Simulation summary

Crystal & Space group & measured & Functional & Volume [Å³ per atom] \\
\hline
cubic CsHgCl3 & Pm-3m & volume 32.20 Å³/atom (diffraction) & DFT-r2SCAN & 30 \\
Ca$_9$Al & Cmcm, #63 & - & DFT-PBE & 39 \\
calcite-type FeBO3 & R-3c & volume 8.95 Å³/atom (diffraction) & DFT-r2SCAN & 9 \\
CuIn$_5$Po$_8$ & P$\bar{4}$2m, #111 & - & r²SCAN+rVV10 & 37 \\
Li$_{10}$Ge$_5$IrO$_{18}$ & P2/c, #13 & - & DFT-r2SCAN & 9 \\
silver chloroplatinate (Ag2PtCl6) & R-3 & - & r²SCAN+rVV10 & 22 \\
Li$_2$PtAu & Fm$\bar{3}$m, #225 & - & r²SCAN+rVV10 & 13 \\
VCoB5 & P-3m1 & - & DFT-r2SCAN & 8 \\
ZrNi$_4$B$_2$ & P4$_2$/mnm, #136 & - & DFT-r2SCAN & 10 \\
Mg2Ag & P-62m & - & DFT-PBE & 20 \\
Li2Y2CdTe5 & P3m1 & - & DFT-HSE06 & 30 \\
Na$_6$Fe$_4$O$_9$ & C2, #5 & - & DFT-r2SCAN & 13 \\
ZrTi$_2$Zn$_2$ & I4/mmm, #139 & - & DFT-r2SCAN & 17 \\
CaGa$_4$N$_4$ & R$\bar{3}$m, #166 & - & DFT-r2SCAN & 12 \\
CeFe2C2 & Fddd & - & DFT-r2SCAN & 11 \\
KNbB$_2$O$_6$ & P1, #1 & - & r²SCAN+rVV10 & 14 \\
NiAs-type vanadium monotelluride & P6$_3$/mmc, #194 & volume 20.61 Å³/atom (diffraction) & DFT-PBE & 22 \\
LaRh & Cmcm, #63 & - & DFT-PBE & 24 \\
RbYMg$_2$Se$_4$ & R$\bar{3}$m, #166 & - & r²SCAN+rVV10 & 28 \\
potassium calcium iodide (KCaI$_3$) & Cmcm, #63 & - & DFT-PBE & 42 \\
LaYTi2O6 & P21/m & - & DFT-r2SCAN & 12 \\
K$_2$HgTe & Fm$\bar{3}$m, #225 & - & r²SCAN+rVV10 & 34 \\
CuI & C2/m & CuI (F-43m): volume 27.74 Å³/atom (diffraction) & vdW-DF-cx & 27 \\
antimony trifluoride (SbF$_3$) & Pnma, #62 & SbF3 (Ama2): volume 16.76 Å³/atom (diffraction) & r²SCAN+D4 & 16 \\